Computed values

Within LDA, Hf₂ZrCr₂N₅ in R3m (+1.5% biaxial strain parallel to (0001)) is found to have a total magnetic moment per atom of 0.44 μB per atom.

Within LDA, AgCrSe₂ in R3̄m is found to have a total magnetic moment per atom of 0.75 μB per atom. As measured, AgCrSe2 (hexagonal delafossite-type, polar R3m) has a saturation moment per atom of 0.7 μB (single crystal, in a saturating field, pulsed-field magnetization).